Simulation summary

rhombohedral LiNbO3 (No. 161) / DFT (LDA) / calculated bandgap energy 3.38 eV [measured: band gap = 4.0 eV (trigonal)]
TaVN2 (No. 156) / DFT-PBEsol / calculated bandgap energy 0.00 eV
CuPt-ordered Ga2PAs (11-20) surface (No. 160), 6.0 Å thick layer / HSE06@PBE / calculated bandgap energy 1.01 eV [measured: bulk Ga2PAs (alloy, F-43m): band gap = 2.0 eV (300 K)]
HfSn3Te6S2, 2D sheet / DFT-HSE06 / calculated bandgap energy 0.00 eV
RbLuSe2 (No. 166) / HSE06@PBE / calculated bandgap energy 2.93 eV
Sc3RuC4 (Immm), (100) surface, 4.9 Å film / DFT-r2SCAN / calculated bandgap energy 0.00 eV
GaAlSb2 (P3m1) / DFT-PBEsol (remark: doubtful: the gap is so narrow that the bands may be crossed or inverted) / calculated bandgap energy 0.14 eV
HfZrSSe3 (C2/m) / DFT-r2SCAN / calculated bandgap energy 0.61 eV